First-principles data

We ran r2SCAN on Ga$_2$IrLi$_4$O$_{16}$RhTi$_4$ (#4) and found that its volume is 10.2 Å³/atom. When ordered MgTe$_{0.25}$Se$_{0.75}$ (#156) is calculated with r²SCAN+rVV10, the volume is 27.8 Å³/atom. When O$_{48}$SeTe$_{11}$W$_4$ (#2) is calculated with r²SCANh, the volume is 11.5 Å³/atom. When YPd (P213) is calculated with r2SCAN, the volume is 22.8 Å³/atom. We ran r²SCAN+rVV10 on SiTa$_2$Te$_4$ (#14) and found that its volume is 25.7 Å³/atom. When CoKO$_2$ (#194) is calculated with r2SCAN, the volume is 11.0 Å³/atom. In experiments on CoKO2 (P4/nmm), the volume is 14.36 Å³/atom (diffraction). When Pa$_2$Te$_9$Th (#2) is calculated with optB86b-vdW, the volume is 32.5 Å³/atom. When PdSbY (#186) is calculated with r²SCAN+rVV10, the volume is 22.2 Å³/atom. We ran r2SCAN on AsGeSc$_2$ (#166) and found that its volume is 20.7 Å³/atom. When AlC$_2$NSi$_2$ (#156) is calculated with r2SCAN, the volume is 10.4 Å³/atom. When BaLaNiPd (#59) is calculated with r²SCAN+rVV10, the volume is 26.6 Å³/atom. When BaGeMg$_3$N$_4$ (#2) is calculated with r2SCAN, the volume is 13.6 Å³/atom. When Sn$_2$Zr (#70) is calculated with r2SCAN, the volume is 22.8 Å³/atom. We ran PBEsol on MgPt3In5Te (Fmm2) and found that its volume is 21.2 Å³/atom. We ran optB86b-vdW on CdI2-type GeS$_2$ and found that its volume is 19.8 Å³/atom. In the lab, GeS2 (I-42d) shows a volume of 22.88 Å³/atom (diffraction). We ran r2SCAN on LuMoO$_{12}$P$_3$ (#14) and found that its volume is 14.1 Å³/atom.